First-principles data

Al3Cu2PtZr3 (P-62m) by EAM (force field) (remark: doubtful: it relaxed to a cell whose proportions differ from the given one's by over 8%) -> volume 17.2 Å³/atom
MgBaB2O5 (C2), (100) plane strained biaxially by +1% by r²SCAN+D3(BJ) -> volume 13.1 Å³/atom
ordered Ga1.5Al0.5NAs (Fmm2) by LDA -> volume 15.9 Å³/atom
ScHfIrRh (F-43m) by PBEsol -> volume 16.6 Å³/atom
ZnAg2SiS2Se2 (C2) by r²SCAN+SOC -> volume 22.3 Å³/atom
ordered AlP0.5As0.5 (R-3m), (0001) plane strained biaxially by +1.6% by HSE06 -> volume 17.3 Å³/atom
Sc2LaNSe2 (P-3m1) by PBEsol -> volume 18.4 Å³/atom
Ag3Sb (Pmmn) by HISS+SOC -> volume 19.6 Å³/atom; vs experiment: volume 19.03 Å³/atom (diffraction)
Zr3Cu2AuGa3Sn3 (P-1) by PBEsol -> volume 17.9 Å³/atom
SnPbNa2Cl6 (R3) by r²SCAN -> volume 28.7 Å³/atom
Pd2Y2O5 (P4_2/m) by PBEsol -> volume 12.2 Å³/atom
NiCu2Ba (R3m) by r²SCAN+SOC -> volume 20.5 Å³/atom